Simulation summary

Cu3Ti-type Cu3Sn, -3.6% (010) biaxial strain by r2SCAN => V/N 14 Å³/atom [measured: unstrained Cu3Sn (Pmmn): volume 14.05 Å³/atom (diffraction)]